DFT results

We ran HSE06+D3 on alpha-MgH2 (P42/mnm) and found that its formation energy is -0.25 eV/atom. Experiment gives MgH2 (P42/mnm) a formation enthalpy of -74 kJ/mol, or -0.256 eV/atom (from hydrogen-saturated metal and H2 gas, van't Hoff plot).
When 1T-TiTe2 (P-3m1) is calculated with r2SCAN meta-GGA, the formation energy is -0.83 eV/atom. In experiments on TiTe2 (P-3m1), the formation enthalpy is -50.9 kcal/mol.
When B20 RuGe (P213) is calculated with optB88-vdW, the formation energy is -0.20 eV/atom.
We ran revPBE on Mn3Al2Si3O12 garnet and found that its formation energy is -2.25 eV/atom. Experimentally, it has a formation enthalpy of -5693.6 kJ/mol, or -2.9505 eV/atom (spessartine, 298 K).
When KEuSiS4 (P21) is calculated with HSEsol, the formation energy is -1.41 eV/atom.
We ran PBE+D3 on Ni2TiSn (Fm-3m) and found that its formation energy is -0.49 eV/atom. In the lab, Ni2TiSn (Fm-3m) shows a formation enthalpy of -187 kJ/mol (298 K, direct reaction calorimetry).
We ran vdW-DF-cx on B27-TiB and found that its formation energy is -0.89 eV/atom. As measured, it has a formation enthalpy of -160 kJ/mol (298 K).
When zinc-blende GaAs is calculated with r2SCAN-L, the formation energy is -0.41 eV/atom. Experimentally, it has a formation enthalpy of -71 kJ/mol, or -0.368 eV/atom (298 K).
When zinc-blende CdTe (F-43m) is calculated with r2SCAN, corrected for spin-orbit coupling, the formation energy is -0.56 eV/atom. Measurements on it find a formation enthalpy of -100.4 kJ/mol (experimental value from handbooks).
We ran vdW-DF3-opt2 on cubic Laves phase LuAl2 and found that its formation energy is -0.49 eV/atom.
When ScAg2 (I4/mmm) is calculated with rev-vdW-DF2, the formation energy is -0.34 eV/atom.
We ran r2SCAN, corrected for spin-orbit coupling on TlGaTe2 (I4/mcm) and found that its formation energy is -0.42 eV/atom.